Sr2Pd4As2SbP (P4mm, tetragonal), (1,1) superlattice by PBE → volume 20.7 Å³ per atom
AgPt (P4/mmm, tetragonal), (1,1) superlattice by MS2 (remark: doubtful) → average DOS within approximately ±0.4 eV of the Fermi level 0.674 states/eV per atom
SnPbP2 (P2/m), 1 + 1 superlattice by LDA → theoretical bandgap 0.00 eV
CdI2, isolated sheet, two stacked monolayers, same orientation, iodine above deeper-lying iodine by PET-OMAD-S+D3(BJ) (machine-learned potential) → interlayer binding energy E_b of the two sheets 0.351 J/m²
TaSTe, isolated sheet, bilayer, one layer rotated by 180°, S directly above Te by PW91 → theoretical bandgap 0.00 eV
PdAs2 (C2/c, monoclinic) by PBE (remark: doubtful: the k-points may have missed a band edge, or a crossing of bands) → average electron effective mass 0.20 m0
Sn2Ge2TeSSe2 (Pm, monoclinic), (2,2) superlattice by LDA (remark: doubtful: the gap is so narrow that the bands may be inverted) → directionally averaged hole effective mass (harmonic mean) 0.294 m0
Ga2AlBP4 (Pm, monoclinic) by PBE → theoretical bandgap 0.76 eV
Heusler TiCo2Sn (Fm-3m) by PBEsol → average DOS within approximately ±0.4 eV of the Fermi level 0.525 states/eV per atom, spin polarization around the Fermi energy 11.85 %, largest atomic spin magnetic moment 1.011 Bohr magnetons; vs experiment: ordered moment = 1.03 μB (for Co, Moment per Co)
InTe, isolated sheet by r²SCAN → CBM depth below vacuum 3.71 eV
Ag4CoCuSn2 (Pm, monoclinic), (2,2) superlattice by PBEsol → mass per unit volume 9.883 g/cm3, mean NN distance 2.710 angstrom, a-axis length 5.817 angstrom, b 4.568 angstrom, lattice constant c 10.01 angstrom, angle β between the conventional lattice vectors a and c 90.23 degrees
Rb2SnCdI6 (P4/m) by PBE → volume 44.6 Å³ per atom
CoCuGaAs (Pmn2_1, orthorhombic) by PBE → theoretical bandgap 0.00 eV
Sb2SeTe2, sheet, two layers, turned 180°, Te over Sb by MACE-MPA-0+D3(BJ) (machine-learned potential) → interlayer binding energy E_b of the two sheets 0.457 J/m²
CuPt-ordered GaAlAs2 (R3m, rhombohedral) by LDA → average electron effective mass 0.04 m0
Bi2S3, sheet, two layers, turned 180°, S over Bi by rev-vdW-DF2 → interlayer binding energy E_b of the two sheets 0.285 J/m²